First-principles data

| compound | space group | system | functional | computed bandgap [eV] | experimental value |
|---|---|---|---|---|---|
| alpha-cristobalite GeO2 | No. 92 | - | HISS | 6.6 | GeO2 (rutile, P42/mnm): band gap = 4.6 eV (single crystal, spectroscopic ellipsometry) |
| Mg4SnSeS2Te2 | No. 6 | - | WC | 0.6 | - |
| Nb3Al2(100) | No. 127 | slab thickness = 7.0 Å | HSE12s | 0.0 | - |
| Gd2Te3 | Pnma | (001) surface, 11.6 Å film | HISS | 0.8 | - |
| BaTeS3 | Pnma | - | HSE06 | 2.6 | - |
| V3C(010) | No. 62 | slab thickness = 9.8 Å | HSE06 | 0.0 | - |
| MgCdTe2(110) | No. 26 | slab thickness = 4.0 Å | BLYP+D3(BJ) | 2.4 | - |
| Ga2Al2NP3(010) | No. 8 | slab thickness = 9.1 Å | HISS | 2.1 | - |